Computed values

AlAs [#216], in the AlP lattice by LDA (VWN) => calculated bandgap 1.17 eV; vs experiment: unstrained AlAs (zinc blende, F-43m): band gap = 2.1 eV (photoresponse of surface barrier contact)
VTaCSi [#160], uniaxially strained by +1% along [0001] by PBE => density of states within about 0.2 eV of the Fermi energy 0.909 states/eV per atom, Fermi-surface average of vF 3.432 10⁵ m/s, energy relative to the unstrained structure 0.651 meV atom⁻¹, applied uniaxial stress (σ > 0 for tension) 1.688 GPa
LiMg2Ag [#225], uniaxial [111] strain of +1.5%, laterally clamped by MACE-MPA-0 (machine-learned potential) => energy relative to the unstrained structure 1.134 meV atom⁻¹, applied uniaxial stress (σ > 0 for tension) 1.277 GPa
AgIn [#12] by r2SCAN => minimum first-shell coordination distance d_min of In 2.850 angstrom, maximum distance from In to its first-shell neighbors 3.102 angstrom
LiAg2Sb [#225] by PBE => cell volume per atom 19.4 Å³ per atom
Ca3Hg2 [P4/mbm], +1.5% biaxial strain in the (110) plane by CHGNet 0.3.0 (machine-learned potential) => cell volume per atom 31.3 Å³ per atom
PbSnS2 [#31] by rev-vdW-DF2 => cell volume per atom 25.5 Å³ per atom
WS2, nanosheet by PW91 => electron affinity χ 3.97 eV
SrCdO2 [P4/mmm] by r2SCAN (remark: doubtful: it includes the strain energy of another functional's geometry) => heat of formation -2.09 eV/atom
WCu [#166] by PBEsol => cell volume per atom 13.9 Å³ per atom
Cd2PdIn [#216], in the Mg2PdIn lattice by PBEsol => calculated bandgap 0.00 eV
cuprite Cu2O by PBEsol => ν_VRH 0.478, polycrystalline longitudinal sound velocity 4.683 km s⁻¹, transverse acoustic velocity vT in polycrystalline form 0.951 km s⁻¹, Debye temperature from elastic constants 138.9 K; vs experiment: Poisson's ratio = 0.455 (Cu2O type, Hill average from single-crystal elastic constants, ultrasonic pulse), longitudinal speed of sound = 4.5 km/s (single crystal), Debye temperature = 188 K (cuprite, 298 K)
TiSiC2 [#160] by LDA => cell volume per atom 11.4 Å³ per atom
SiO2 [#180], under an applied pressure of 4 GPa by PBEsol => cell volume per atom 13.4 Å³ per atom; vs experiment: SiO2 (P6222) at ambient pressure: volume = 13.23 Å³/atom (diffraction)
PbGeSe3 [#8] by r2SCAN (remark: doubtful: it includes the strain energy of another functional's geometry) => heat of formation -0.24 eV/atom
In2GaAlP4 [Cm] by PET-OMat-S (machine-learned potential) => heat of formation -0.37 eV/atom